| crystal | space group | case | method | volume [Å³/atom] | observed |
|---|---|---|---|---|---|
| minium (red lead) | - | uniaxially strained by -2% along [100] | PET-OMAD-S (machine-learned potential) | 18.7 | unstrained Pb3O4 (P42/mbc): volume = 18.20 Å³/atom (293 K, diffraction) |
| KFeV2O6 | P4mm | - | PBE+U | 14.8 | - |